According to DFT-PBEsol, ordered Ge<sub>0.25</sub>Si<sub>0.75</sub>O<sub>2</sub> (space group Immm, #71) has a lowest optical phonon at the zone centre (negative if imaginary) of 201.4 cm⁻¹, a mean electronic relative permittivity of 3.661 and a long-wavelength refractive index (mean over directions) of 1.913.

At the PBE0@PBE level, a sheet of InS shows a calculated smallest direct gap of 3.556 eV.

According to DFT-PBE, PbSnSeTe (space group R3m) has a volume of 31.5 Å³/atom.

At the PET-MAD-S 1.6 (machine-learned potential) level, Ba<sub>3</sub>Al<sub>2</sub>Pb<sub>2</sub> intermetallic (space group Immm, #71) shows a formation energy of -0.60 eV/atom.

At the DFT-r2SCAN level, ZnGeN<sub>2</sub> (space group R3m, #160) shows a volume of 11.6 Å³/atom. In experiments on ZnGeN2 (Pna21), the volume is 11.40 Å³/atom (diffraction).

According to vdW-DF-C09, ordered Si<sub>0.5</sub>Sn<sub>0.5</sub> (space group Pmma, #51) (biaxial ε<sub>∥</sub> = -1.2%, (100) plane) has an energy relative to the unstrained cell of 2.952 meV/atom and a mean in-plane stress, positive in tension of -1.542 GPa.

According to DFT-PBE, hexagonal MnTe ((0001) in-plane biaxial strain of -3%, no out-of-plane cell relaxation) (remark: doubtful) has a mean distance to the nearest neighbour of 2.820 Å, a shortest distance from Te to its first shell of neighbours of 2.820 Å and a longest distance from Te to its first shell of neighbours of 2.820 Å.

At the DFT-PBEsol level, Nb2CN (space group R-3m) (+1% biaxial strain in the (10-10) plane) shows a volume of 11.0 Å³/atom.